Computed values

At the PBEsol level, MnCoPtNi (space group Pmmm) (-1.5% biaxial strain in the (100) plane) shows a volume of 11.7 Å³ per atom.
At the LDA level, GaAlB2Sb4 (space group Pmm2) shows a volume of 23.4 Å³ per atom.
According to SevenNet-0 (machine-learned potential), TaAl (space group P4/mmm) has a volume of 16.7 Å³ per atom.
According to MACE-MPA-0 (machine-learned potential), CoCuAl2 (space group R3m) (+1% biaxial strain parallel to (10-10)) has a volume of 13.4 Å³ per atom.
At the PBE level, LiAgGa2 (space group Fm-3m) shows a volume of 16.8 Å³ per atom.
According to PET-OMat-S (machine-learned potential), ordered LiGa0.5In0.5O2 (space group C2/m) has a volume of 10.3 Å³ per atom.
According to MACE-MPA-0 (machine-learned potential), GePdO2 (space group P4/mmm) has a volume of 12.4 Å³ per atom.
According to PBEsol, InGa2Sb3 (space group I-4m2) has a volume of 30.6 Å³ per atom.
At the MACE-MPA-0+D3(BJ) (machine-learned potential) level, LaYAl2O6 (space group P4/mmm) shows a volume of 10.5 Å³ per atom.
At the PET-OMat-S (machine-learned potential) level, In4Al2N3P3 (space group Cm) shows a volume of 18.9 Å³ per atom.
According to Stillinger-Weber (force field), ordered Cd0.25Zn0.75S0.75Se0.25 (space group Cm) (-0.8% biaxial strain parallel to (001)) has a volume of 21.6 Å³ per atom.
As measured, unstrained C (P63/mmc) has a volume of 8.82 Å³/atom (diffraction). At the GFN1-xTB (tight binding) level, graphite (C) (space group P63/mmc) (-1% biaxial strain parallel to (0001)) shows a volume of 8.4 Å³ per atom.
In experiments on unstrained ZnSe (F-43m), the volume is 22.55 Å³/atom (diffraction). According to PBEsol, sphalerite ZnSe (+1% biaxial strain parallel to (001)) has a volume of 22.6 Å³ per atom.
At the PBE level, TiMoSi4 (space group Amm2) shows a volume of 14.3 Å³ per atom.
Experimentally, unstrained NiTa2 (I4/mcm) has a volume of 15.55 Å³/atom (diffraction). According to PET-OMAD-S (machine-learned potential), NiTa2 (space group Fm-3m) (uniaxial strain ε = -1.6% along [001]) has a volume of 17.0 Å³ per atom.
Experimentally, Co2B (I4/mcm) has a volume of 8.85 Å³/atom (diffraction). According to LDA, Co2B (space group I4/mcm) has a volume of 8.1 Å³ per atom.
When MnRhGe (Ima2) is measured, the volume is 14.71 Å³/atom (diffraction). At the SevenNet-l3i5 (machine-learned potential) level, MnRhGe (space group P-62m) shows a volume of 15.0 Å³ per atom.
According to PBEsol, ZrTaW4N6 (space group P3m1) (+0.5% biaxial strain in the (0001) plane) has a volume of 10.4 Å³ per atom.
According to LDA, PtNiTe2 (space group R3m) (+1% biaxial strain parallel to (0001)) has a volume of 20.5 Å³ per atom.
According to PET-OMAD-S (machine-learned potential), YScInN3 (space group C2/m) (C2/m order with 57% unlike pairs) has a volume of 12.7 Å³ per atom.
According to GFN1-xTB (tight binding), ZrSi3C2Ge2 (space group R3m) (at 8 GPa) has a volume of 16.0 Å³ per atom.
At the rev-vdW-DF2 level, ReCl6 (space group R-3) (at p = 2 GPa) shows a volume of 21.7 Å³ per atom.
At the PBE level, In2BP2Sb (space group I4mm) shows a volume of 25.5 Å³ per atom.
At the PBEsol level, Fe3Co2Ni (space group P-3m1) (+1.5% biaxial strain parallel to (0001)) shows a volume of 11.2 Å³ per atom.